Calculated properties

HfZrO4 in P-4m2, No. 115, at 10 GPa
functional: GLLB-SC
remark: doubtful: the result may have an error that comes from the set-up or the analysis
calculated E_gap: 7.48 eV

Cd3Zn3S4Se2 in P3m1, No. 156
functional: N12-SX
calculated E_gap: 2.32 eV

K in Im-3m, +1% biaxial strain in the (001) plane
functional: DFT-r2SCAN
ρ(300 K): 3.7 uOhm cm
experiment: unstrained K (Im-3m): resistivity 7.2 μΩ cm (293 K)

ScGaAl2N4 in Cmmm, +2% biaxial strain in the (100) plane, other dimensions held
functional: DFT-r2SCAN
⟨dNN⟩: 2.120 angstrom
shortest Al–neighbor distance in the first coordination shell: 2.136 angstrom
longest Al bond length in the first coordination shell: 2.149 angstrom

PtCu3 in Pm-3m, No. 221
functional: DFT-PBEsol
cell volume per atom: 12.3 Å³ per atom

CsNaCdTe2 in I-4m2, No. 119
functional: r²SCAN+D3(BJ)
electron effective mass m*: 0.20 m₀

Y2Cu3In in Cm, No. 8
functional: MACE-MPA-0 (machine-learned potential)
Hill-averaged shear modulus GH: 17.96 GPa
Young's modulus E in the Hill approximation: 49.62 GPa
polycrystalline Poisson's ratio ν (Hill average): 0.382
polycrystalline P-wave velocity: 3.750 km/s
isotropic aggregate VS: 1.641 km/s
Debye temperature ΘD from the average sound velocity: 203.1 K

TiSe3 in P21/m, No. 11
functional: DFT (LDA)
formation energy per atom: -0.88 eV atom⁻¹

LaYCdZn in P4mm, No. 99
functional: N12
density of states within about 0.2 eV of the Fermi energy: 1.148 states/eV per atom
⟨vF⟩: 2.131 10⁵ m/s
Hill-averaged shear modulus GH: 22.32 GPa
Young's modulus E in the Hill approximation: 58.69 GPa
elastic stiffness constant C11: 66.48 GPa
elastic stiffness constant C12: 44.33 GPa

HfSn4S6Se4 in P3m1, No. 156
functional: rVV10
bulk elastic modulus: 36 GPa

CsLiS in P-6m2
functional: PBEsol+D3(BJ)
lowest q = 0 optical phonon frequency ν_opt (minus sign if imaginary): 117.2 cm^-1

wolframite-type MgMoO4 in P2/c
functional: optB88-vdW
calculated Eg^dir: 2.593 eV
experiment: MgMoO4 (C2/m): band gap 4.97 eV (single crystal, optical absorption edge)

Cs4IrO4 in C2/m, No. 12
functional: DFT-r2SCAN
cell length a: 10.44 angstrom
b-axis lattice constant: 6.726 angstrom
lattice parameter c: 6.739 angstrom
D_calc: 5.853 g/cm^3
⟨dNN⟩: 2.393 angstrom
conventional-cell β: 109.1 °
experiment: b = 6.716, c = 6.604 Å (single crystal, X-ray diffraction, on the paper's own axes)

TiNb2Mo in Fm-3m
functional: LDA+SOC
density of states within about 0.2 eV of the Fermi energy: 1.510 states/eV per atom

Ta4CoSi in I422, No. 97
functional: DFT (LDA)
formation energy per atom: -0.46 eV atom⁻¹

Ta4GaAlC2 in P-6m2, No. 187
functional: DFT-r2SCAN
ρ(300 K): 16.0 uOhm cm

B19 TiAu in Pmma, +1.5% biaxial strain in the (001) plane
functional: EAM (force field)
lowest q = 0 optical phonon frequency ν_opt (minus sign if imaginary): 51.11 cm^-1

Zr3Ni2Ga in P4/mmm, No. 123
functional: DFT-PBEsol
in-plane ρλ product: 10.24 10⁻¹⁶ Ω m²
(ρλ)_c: 23.90 10⁻¹⁶ Ω m²
polycrystalline Poisson's ratio ν (Hill average): 0.375
polycrystalline P-wave velocity: 4.905 km/s
isotropic aggregate VS: 2.194 km/s
Debye temperature ΘD from the average sound velocity: 288.5 K

MgIrPtZn in F-43m, No. 216
functional: SCAN
density of states within about 0.2 eV of the Fermi energy: 0.246 states/eV per atom
⟨vF⟩: 10.35 10⁵ m/s

HfNbN2 in P-3m1, No. 164
functional: DFT-r2SCAN
cell volume per atom: 11.1 Å³ per atom

MgZnSb2O7 in C2, No. 5
functional: HSEsol
remark: doubtful: it includes the strain energy of another functional's geometry
mixing enthalpy with respect to C2/m Mg2Sb2O7 and C2/m Zn2Sb2O7: 3.199 meV/atom

Ga5P4Sb in I-4m2, No. 119
functional: PET-OMat-S (machine-learned potential)
elastic stiffness constant C44: 51.60 GPa
polycrystalline Poisson's ratio ν (Hill average): 0.245
Vickers hardness predicted by an empirical model: 6.138 GPa
polycrystalline P-wave velocity: 5.244 km/s
isotropic aggregate VS: 3.046 km/s
Debye temperature ΘD from the average sound velocity: 356.3 K

Si2Se3S in P21, No. 4
functional: MACE-MPA-0+D3(BJ) (machine-learned potential)
bulk elastic modulus: 17 GPa

Ta2Nb2AsN3 in Pmm2, No. 25, +1.6% biaxial strain parallel to (001), zero out-of-plane strain
functional: DFT-HSE06
calculated E_gap: 0.47 eV